Computed values

When tetragonal PdTi₄S₈ [I4̄m2] is calculated with LDA, the calculated bandgap energy is 0.00 eV. When orthorhombic Sn₄Pd₅Ag₆Cu [Fmm2] is calculated with GAM, the calculated bandgap energy is 0.00 eV. We ran HSE on a tetragonal ordered Zr₀.₂₅Ti₀.₇₅N(100) slab [I4/mmm] (film thickness 10.8 Å) and found that its calculated bandgap energy is 0.00 eV. We ran HSE on a tetragonal NbTi(110) slab [P4/mmm] (film thickness 9.7 Å) and found that its calculated bandgap energy is 0.00 eV. We ran HSE on a cubic MnRbFrF₆(110) slab [F4̄3m] (film thickness 9.4 Å) and found that its calculated bandgap energy is 5.47 eV. We ran HISS on rhombohedral germanium diiodide [R3̄m] and found that its calculated bandgap energy is 2.86 eV. Experiment gives GeI2 (P-3m1) a band gap of 2.59 eV (optical measurement). We ran HSE on the (001) surface of MgRuO4 [P2/c] (5.0 Å film) and found that its calculated bandgap energy is 1.31 eV. When an ultrathin sheet of rhombohedral chromium(III) chloride (1-layer) is calculated with PBEsol+DMFT, the calculated bandgap energy is 2.36 eV. As measured, CrCl3 (2D monolayer of edge-sharing CrCl6 octahedra, R-3) has a band gap of 2.68 eV (monolayer, film, 4.3 K, scanning tunnelling spectroscopy).